{"formula": "Zn2SSe", "sg": "P3m1, trigonal", "xc": "DFT-LDA", "volume [A^3/atom]": 20.0}
{"formula": "Nb2V3Mo3", "sg": "Pmm2, orthorhombic", "xc": "PET-OMat-S (machine-learned potential)", "remark": "without LO-TO splitting", "highest Γ-point phonon frequency [cm-1]": 288}
{"formula": "SiVP3", "sg": "Pnma", "xc": "DFT (PBE)", "maximum atom-resolved spin moment [Bohr magnetons]": 1.740}
{"formula": "CoNiAl2", "sg": "Pmm2, orthorhombic", "case": "+0.5% [001] uniaxial strain", "xc": "SCAN", "N(E) within ~0.2 eV of EF [states/eV per atom]": 0.516, "mean magnitude of the group velocity on the Fermi surface [10⁵ m/s]": 3.653}
{"formula": "InAlN2", "sg": "P3m1, trigonal", "case": "+3% [0001] uniaxial strain", "xc": "DFT (PBE)", "cell length a [Å]": 3.315, "c-axis length [Å]": 5.665, "ρ [g/cm^3]": 5.231, "nearest-neighbor distance averaged over all atoms [Å]": 1.983, "smallest first-neighbour distance of indium [Å]": 2.129, "maximum distance from In to its first-shell neighbors [Å]": 2.244}
{"formula": "MnFe2PdNi8", "sg": "P4mm", "xc": "DFT-LDA", "net magnetization [μB per atom]": 1.17}
{"formula": "CdZn3Te4", "sg": "Amm2, orthorhombic", "xc": "PBE+D3", "calculated direct band gap [eV]": 0.929}
{"formula": "K4CdP2", "sg": "R-3m", "case": "-0.8% uniaxial strain along [11-20]", "xc": "MS2", "calculated direct band gap [eV]": 1.245}
{"formula": "GeTe", "case": "free-standing 2D crystal", "xc": "DFT (PBE)", "E_vac − E_CBM [eV]": 3.36}
{"formula": "Hf4ZrNbN6", "sg": "P3m1, trigonal", "case": "(0001)-plane biaxial strain: -1.5%", "xc": "DFT (r2SCAN)", "lattice strain Δd/d0 of the (0001) planes [%]": 1.335}
{"formula": "K2ClBr", "sg": "P4/mmm", "case": "at 4.5 GPa", "xc": "PET-MAD-S 1.6+D3(BJ) (machine-learned potential)", "volume [A^3/atom]": 27.7}
{"formula": "RuIr", "sg": "P4/mmm, tetragonal", "xc": "DFT (PBE)", "remark": "without LO-TO splitting", "highest Γ-point phonon frequency [cm-1]": 167}
{"formula": "Al3InN4", "sg": "I4/mmm, tetragonal", "xc": "DFT (PBEsol)", "remark": "doubtful", "effective mass of electrons [mₑ]": 0.33}
{"formula": "Fe2Co3Ni3", "sg": "Pmmm, orthorhombic", "case": "+2.4% [100] uniaxial strain", "xc": "DFT (PBE)", "net magnetization [μB per atom]": 1.50}
{"formula": "Mn2AsCl", "sg": "P4mm, tetragonal", "case": "+2.4% equibiaxial strain in (001), other strain components zero", "xc": "DFT-LDA", "net magnetization [μB per atom]": 0.00}
{"formula": "beta′-AgZn", "sg": "Pm-3m", "xc": "DFT (r2SCAN)", "remark": "doubtful", "mean magnitude of the group velocity on the Fermi surface [10⁵ m/s]": 14.67}
{"formula": "zinc blende CdTe", "sg": "F-43m, cubic", "case": "+0.5% [111] uniaxial strain", "measured": "unstrained CdTe (F-43m): highest zone-centre phonon = 141 cm⁻¹ (Raman scattering)", "xc": "DFT (PBEsol)", "remark": "without LO-TO splitting", "highest Γ-point phonon frequency [cm-1]": 141}
{"formula": "ReRu3", "sg": "P63/mmc", "case": "+1.5% biaxial strain in the (10-10) plane", "xc": "DFT (PBEsol)", "c-axis length [Å]": 4.347, "ρ [g/cm^3]": 14.65, "nearest-neighbor distance averaged over all atoms [Å]": 2.673, "smallest first-neighbour distance of ruthenium [Å]": 2.671, "maximum distance from Ru to its first-shell neighbors [Å]": 2.759, "lattice strain Δd/d0 of the (10-10) planes [%]": -0.945}
{"formula": "RuSbAs", "sg": "Pmn21, orthorhombic", "case": "+2% equibiaxial strain in (010), other strain components zero", "xc": "DFT (PBE)", "strain energy per atom [meV/atom]": 14.32, "mean in-plane normal stress in the tension-positive convention [GPa]": 5.712}
{"formula": "B2 CoGa", "case": "(110)-plane biaxial strain: +3%", "measured": "unstrained CoGa (Pm-3m): volume = 11.92 Å³/atom (diffraction)", "xc": "SevenNet-0 (machine-learned potential)", "volume [A^3/atom]": 12.3}
{"formula": "antiperovskite MgCo3C", "xc": "TPSS", "N(E) within ~0.2 eV of EF [states/eV per atom]": 0.484, "spin polarisation near the Fermi level [%]": -55.78, "maximum atom-resolved spin moment [Bohr magnetons]": 0.411}
{"formula": "WMoP3As", "sg": "Cm", "xc": "PET-MAD-S 1.6 (machine-learned potential)", "lowest ω_opt(Γ) (< 0 if imaginary) [cm-1]": 151.0}
{"formula": "Hf2GeO6", "sg": "P-3m1, trigonal", "xc": "MACE-MPA-0 (machine-learned potential)", "volume [A^3/atom]": 10.4}
{"formula": "Mn5Pd10In4Sb", "sg": "R-3m, rhombohedral", "xc": "DFT (PBE)", "volume [A^3/atom]": 16.6}